Calculated properties

## Al2O3 in R-3
GGA-PBE results
calculated minimum direct band gap: 5.962 eV
expt.: Al2O3 (R-3c): band gap 8.8 eV

## InNi<sub>2</sub>Sb in Pmn2<sub>1</sub>, (100) face, t<sub>film</sub> = 3.8 Å
GGA-PBEsol results
DOS within ~0.2 eV of E<sub>F</sub>: 0.745 states/eV per atom

## Ru2NiAl3 in Cmmm, (010) surface, 18.5 Å film
GGA-PBEsol results
work function φ: 4.8 eV

## Cr<sub>2</sub>WTiC<sub>2</sub> in P4mm, (110) face, t<sub>film</sub> = 6.4 Å
MACE-MPA-0 (machine-learned potential) results
surface formation energy: 2.3 J/m²

## TaLaBa<sub>2</sub>O<sub>6</sub> in C2/m, (010) face, t<sub>film</sub> = 12.1 Å
GGA-PBE results
valence band maximum below the vacuum level: 4.5 eV

## SnAl<sub>3</sub>Y<sub>2</sub>Si in Cm, As at the Sn position, 1 out of 4
SevenNet-0 (machine-learned potential) results
substitution energy E<sub>sub</sub>: -0.9 eV

## BAlAsSb in Cm
LDA results
DOS within ~0.4 eV of E<sub>F</sub>: 0.065 states/eV per atom

## Al<sub>3</sub>PAs<sub>2</sub> in P3m1
HSEsol results
calculated minimum direct band gap: 2.993 eV